Computed values

evGW@r²SCAN gives AsGaSiTe (space group P3m1) a computed E_gap of 1.03 eV.

OFR2 predicts that Ta3AlC (space group Cmcm) has an average DOS within approximately ±0.2 eV of the Fermi level of 0.362 states/eV per atom.

HSE06 predicts that Ag2Pb2Se3 (space group C2/m) has a computed E_gap of 0.87 eV.

GGA-PBEsol predicts that HfTiAu2 (space group P4mm) (at 10 GPa) has a volume of 16.7 Å³ per atom.

GGA-PBEsol gives Mn5Si (space group Cmmm) (at 6 GPa) (remark: without LO-TO splitting) a highest phonon wavenumber at q = 0 (without LO–TO splitting) of 407 cm^-1.

N12 gives WMoO6 (space group R3m) (remark: without LO-TO splitting) a highest phonon wavenumber at q = 0 (without LO–TO splitting) of 1050 cm^-1.

SevenNet-l3i5+D3(BJ) (machine-learned potential) predicts that Hg2Mg3O6Zn (space group Pm) has a volume of 12.0 Å³ per atom.

vdW-DF3-opt2 predicts that As2BaCaLi2 (space group P-3m1) has a second-order elastic constant C33 of 65.59 GPa, a second-order elastic constant C44 of 35.85 GPa, a VRH Poisson's ratio of 0.195, an isotropic aggregate VP of 4.625 km/s, a vt (polycrystal) of 2.847 km/s and a ΘD (elastic) of 328.3 K.

r²SCAN predicts that HgS4Sn2Zn (space group C2/m) has an electron band mass of 0.23 m0.

WC predicts that C4Cd3N8Sr (space group R-3m) has an electron band mass of 0.60 m0.

PET-OMAD-S (machine-learned potential) gives AsRuV (space group F-43m) (remark: without LO-TO splitting) a highest phonon wavenumber at q = 0 (without LO–TO splitting) of 250 cm^-1.

PBEsol+U gives ZnIn2Te4 (space group I-4) (on the lattice of CdIn2Te4) a computed E_gap of 0.82 eV. In the lab, unstrained ZnIn2Te4 (I-4) shows a band gap of 1.4 eV (roughly, a direct gap, at an unstated temperature, by optical absorption).